Calculated properties

Task: estimate the PBEsol result for the (010) surface of Hg4S2SeTe (space group Cm) (4.3 Å film).
Answer: computed band gap 1.24 eV

Q: What does PBE give for the (100) surface plane of güggenite (MgCu2O3) (film thickness 8.1 Å)?
A: The computed band gap is 0.17 eV.
When bulk MgCu2O3 (Pmmn) is measured, the band gap is 1.0 eV.

Task: estimate the WC result for the (010) surface plane of HfWO4 (space group Cmmm, no. 65) (film thickness 3.5 Å).
Answer: computed band gap 0.00 eV

Task: estimate the PBEsol+D3 result for the (11-20) surface of rhombohedral LaGaO3 (space group R-3c) (5.5 Å film).
Answer: computed band gap 2.98 eV
Measurements on bulk LaGaO3 (orthorhombic perovskite, Pnma) find a band gap of 4.4 eV.

Q: What does PBEsol give for ordered LiCl0.75Br0.25 (space group R-3m, no. 166)?
A: The computed band gap is 4.89 eV.

Q: What does PBE give for an ultrathin sheet of WSSe (space group R3m, no. 160) (thickness of 2 layers)?
A: The computed band gap is 1.04 eV.
As measured, WSSe (R3m) has an optical gap of 1.84 eV (film, 1 layer, photoluminescence band centre).

Task: estimate the PBE result for the (11-20) surface of Be3HgS2Se2 (space group R3m) (3.6 Å film).
Answer: computed band gap 2.95 eV

Q: What does HSE06 give for an ultrathin sheet of ordered In0.5Ga0.5S (space group R3m, no. 160) (thickness of 3 layers)?
A: The computed band gap is 2.03 eV.

Q: What does r²SCAN give for Ba2TiSnO6 (space group Fm-3m, no. 225)?
A: The computed band gap is 3.41 eV.

Q: What does PBE give for an ultrathin sheet of ordered GeSe0.25S0.75?
A: The computed band gap is 1.46 eV.

Task: estimate the PBEsol result for the (001) surface of LaLuO3 (space group Pnma) (8.7 Å film).
Answer: computed band gap 3.26 eV
Experimentally, LaLuO3 (Pnma) has an optical gap of 5.6 eV (at an unstated temperature, on a single crystal).

Task: estimate the HSE03 result for AlBN2 (space group R3m, no. 160).
Answer: computed band gap 3.90 eV

Q: What does LDA give for the (110) surface of CSi4 (space group C2/m) (4.8 Å film)?
A: The computed band gap is 0.00 eV.
When Si0.8C0.2 (alloy, amorphous) is measured, the band gap is 2.0 eV (film, plasma-deposited from SiH4 and C2H4).

Task: estimate the HSE06@PBE result for the (11-20) surface of wurtzite ZnS (space group P63mc) (3.8 Å film).
Answer: computed band gap 4.23 eV
Measurements on bulk ZnS (2H, P63mc) find a band gap of 3.91 eV (2 K, gap at Gamma).

Task: estimate the PBE0@PBE result for the (010) surface plane of ordered GaP0.8As0.2 (space group Cm, no. 8) (film thickness 7.9 Å).
Answer: computed band gap 2.59 eV
Experimentally, bulk GaP0.8As0.2 (alloy, F-43m) has a band gap of 2.06 eV (polycrystal, indirect, photovoltaic and luminescence).

Q: What does HSE06 give for ordered In0.75Ga0.25Te0.5Se0.5 (space group C2, no. 5)?
A: The computed band gap is 0.69 eV.